Sr2Mg2SeS3 (Pmm2) by optB88-vdW -> volume 24 Å³/atom
Hf4AuC2P (P-6m2) by OFR2 -> volume 16 Å³/atom
Ta3Mo5 (Im-3m) by r2SCAN meta-GGA -> volume 16 Å³/atom
MgCd5Pt4Au2 (I4/mmm) by DFT (PBEsol) -> volume 17 Å³/atom
dilithium peroxide (LiO) (P4_2/mnm) by MACE-MPA-0+D3(BJ) (machine-learned potential) -> volume 10 Å³/atom [measured: LiO (P63/mmc): volume = 8.37 Å³/atom (diffraction)]
KTlI2 (R3m), +3% [11-20] uniaxial strain by WC -> volume 43 Å³/atom
Li2MgHgSb2 (P-4m2) by PET-OMAD-S (machine-learned potential) -> volume 24 Å³/atom
L12 Ni3Sn (Pm-3m), +1.5% biaxial strain in the (001) plane by r2SCAN meta-GGA -> volume 13 Å³/atom [measured: unstrained Ni3Sn (Pm-3m): volume = 13.03 Å³/atom (diffraction)]
Ru2B (Pnnm) by HSE06 hybrid DFT -> volume 11 Å³/atom
SrSiSO6 (P312) by BEEF-vdW -> volume 11 Å³/atom
FeGa2Si (P6_3/mmc), -2.4% equibiaxial strain in (0001) by DFT (PBEsol) -> volume 13 Å³/atom
Rb2RuO2Cl4 (I4/mmm) by r2SCAN meta-GGA -> volume 26 Å³/atom
AgCu2PS4 (Pmn2_1), +1.6% [010] uniaxial strain by r2SCAN meta-GGA -> volume 19 Å³/atom
PtAu2 (C2/m), -1.2% [100] uniaxial strain by CHGNet 0.3.0 (machine-learned potential) -> volume 17 Å³/atom
chalcopyrite AISe, -4.5% [110] uniaxial strain by DFT-LDA -> volume 26 Å³/atom [measured: unstrained AgInSe2 (I-42d): volume = 27.00 Å³/atom (diffraction)]
Hf2NbGe (P4/mmm) by rSCAN -> volume 19 Å³/atom
In2Ga4PAs5 (Pmm2), -3.6% uniaxial strain along [001] by HSE06 hybrid DFT -> volume 24 Å³/atom
Cu2CrS4 (I-42m), at 2 gigapascals by rVV10 -> volume 19 Å³/atom
Li2AcAlTeSe2S (P1) by r2SCAN meta-GGA -> volume 25 Å³/atom
BaMgTe2 (R-3m) by PET-MAD-S 1.6 (machine-learned potential) -> volume 34 Å³/atom
Ti2Ta2N3 (I4/mmm) by DFT (PBEsol) -> volume 11 Å³/atom
Cr (Pm-3n) by r²SCAN+rVV10 -> volume 11 Å³/atom [measured: Cr (Im-3m): volume = 11.99 Å³/atom (diffraction)]
SrHfCu4Al2 (P-6m2) by r²SCAN+SOC -> volume 18 Å³/atom
SrAuZn2Ga (Imm2) by DFT-LDA -> volume 19 Å³/atom